InSb3Te6, sheet
functional: PBE+D3
remark: doubtful
EA: 4.55 eV

trigonal Sn2SiGe3 (P3m1, #156), neutral tin vacancy (VSn) (site 2 of 4), relative to the pure elements, supercell of 36 atoms
functional: PBEsol
remark: doubtful
formation energy E_f: 1.24 eV

3R-RhCuO2(10-10) surface, 4.4 Å thick film
functional: SCAN
workfunction: 5.81 eV

orthorhombic AlFe2B2 (Cmmm, #65)
functional: PBEsol
magnetic moment per atom: 0.49 μB/atom
measured: saturation moment per atom = 0.5 μB (orthorhombic AlFe2B2 type, powder, SQUID magnetometry)

Mn2OS (R-3m)
functional: LDA
remark: not the ground state
electronic density of states near the Fermi level (within about 0.4 eV): 0.540 states/eV per atom
spin polarisation near the Fermi level: 5.61 %
largest atomic spin magnetic moment: 4.127 Bohr magnetons

trigonal HgCdSTe(11-20) surface (P3m1, #156), 6.6 Å thick film
functional: r2SCAN+D3(BJ)
remark: doubtful: it includes the strain energy of another functional's geometry
surface energy σ: 0.28 J/m^2

In3Ga3Al2N8 (Cm), neutral In vacancy (site 3 of 3), 32-atom cell
functional: HSE06
remark: doubtful
theoretical largest Eg near the Fermi energy: 1.137 eV

hexagonal TiSrTe3 (P6_3/mmc, #194)
functional: revPBE
theoretical band gap Eg: 0.00 eV

CoNiSi4 (R-3m), neutral Co-on-Si antisite (4-fold site), 24-atom cell
functional: rev-vdW-DF2
electronic density of states near the Fermi level (within about 0.4 eV): 0.394 states/eV per atom
spin polarisation near the Fermi level: -11.03 %
total magnetization of the cell: 1.699 Bohr magnetons
largest atomic spin magnetic moment: 1.169 Bohr magnetons

rhombohedral ZnGeN2(11-20) surface (R3m, #160), 4.8 Å thick film
functional: LDA
theoretical lowest direct bandgap: 0.752 eV
measured: bulk ZnGeN2 (beta-NaFeO2-type orthorhombic, Pna21): band gap = 3.4 eV (powder, UV-vis diffuse reflectance)

In3GaP4 (R3m), (11-20) surface, 4.1 Å film
functional: PBE+D3
remark: doubtful: it includes the strain energy of another functional's geometry
surface energy σ: 0.66 J/m^2

rhombohedral In2PAs(11-20) surface (R3m, #160), 4.2 Å thick film
functional: PBEsol+D3
EA: 3.48 eV

trigonal In2SeS (P3m1, #156), ultrathin sheet, thickness of 4 layers
functional: r2SCAN+D3(BJ)
remark: doubtful
EA: 4.95 eV

beta-HgS(110) surface (F-43m, #216), 16.7 Å thick film
functional: Stillinger-Weber (force field)
surface energy σ: 0.66 J/m^2

Ti2SeS (Imm2), neutral S vacancy, 32-atom cell, from the pure elements
functional: MACE-MPA-0 (machine-learned potential)
formation energy E_f: 3.88 eV

cubic ZnCaRbCsBr6 (F-43m, #216)
functional: PET-MAD-S 1.6 (machine-learned potential)
K0: 26 GPa

monoclinic Ni4GeSi3 (Pm, #6), cobalt dopant on a nickel site (CoNi) (site 3 of 4), site fraction 1/16
functional: r2SCAN
electronic density of states near the Fermi level (within about 0.4 eV): 0.270 states/eV per atom

Mg3P2 (P-3m1), neutral Mg vacancy (4-fold site), 30-atom cell, Mg-rich
functional: r2SCAN
formation energy E_f: 3.47 eV

Ni3Al5 (C2/m), Fe substituting for Ni (site 2 of 2), 16.7% Fe
functional: r2SCAN
electronic density of states near the Fermi level (within about 0.4 eV): 0.387 states/eV per atom
spin polarisation near the Fermi level: -9.24 %
total magnetization of the cell: 2.216 Bohr magnetons
largest atomic spin magnetic moment: 2.282 Bohr magnetons

orthorhombic TiSiO4(100) surface (Cmmm, #65), 12.6 Å thick film
functional: HSE06
ionization potential (IP): 8.71 eV

monoclinic ZrHfSi2O8 (C2/m, #12)
functional: HSE06@PBE
theoretical largest Eg near the Fermi energy: 4.605 eV
theoretical energy gap between occupied and unoccupied states: 4.605 eV

trigonal PdNa2C2(11-20) surface (P-3m1, #164), 4.5 Å thick film
functional: PBE
ionization potential (IP): 3.23 eV

c-Si
functional: PET-OMAD-S (machine-learned potential)
volume per atom: 20.1 Å³/atom
measured: volume = 20.02 Å³/atom (300 K, diffraction)

ZrTi3Si8 (C222), neutral Si vacancy (site 1 of 3), 24-atom cell, from the pure elements
functional: LDA
formation energy E_f: 2.83 eV

Zn5S3Te2 (C2), neutral Te vacancy, 40-atom cell, from the pure elements
functional: PBEsol
formation energy E_f: 2.94 eV

Ni2CdPb (P-6m2)
functional: PET-OMat-S (machine-learned potential)
Voigt–Reuss–Hill shear modulus: 40.41 GPa
Young's modulus E in the Hill approximation: 105.9 GPa
c11: 161.8 GPa
c12: 75.67 GPa
c13: 52.04 GPa
c33: 155.5 GPa

monoclinic Ti6CN5 (P2/m, #10)
functional: PBE
a-axis lattice constant: 4.259 Å
lattice parameter b: 4.259 Å
lattice parameter c: 6.737 Å

TiZrSeO5, ultrathin sheet
functional: PBEsol
remark: doubtful
ionization potential (IP): 6.58 eV

trigonal GaInPAs (P3m1, #156), neutral indium-on-arsenic antisite defect (InAs) (next to 1 Ga and 3 In), supercell of 32 atoms
functional: PBE
theoretical energy gap between occupied and unoccupied states: 0.000 eV

Ni2PAs (C2/m), neutral As vacancy, 32-atom cell, from the pure elements
functional: PBEsol
formation energy E_f: 1.00 eV

rhombohedral BiPbAg2Li4 (R3m, #160)
functional: r2SCAN+SOC
electronic density of states near the Fermi level (within about 0.2 eV): 0.178 states/eV per atom

monoclinic CoRh(001) surface (C2/m, #12), 11.8 Å thick film
functional: r2SCAN
electronic density of states near the Fermi level (within about 0.2 eV): 0.993 states/eV per atom
spin polarisation near the Fermi level: -51.55 %
largest atomic spin magnetic moment: 2.205 Bohr magnetons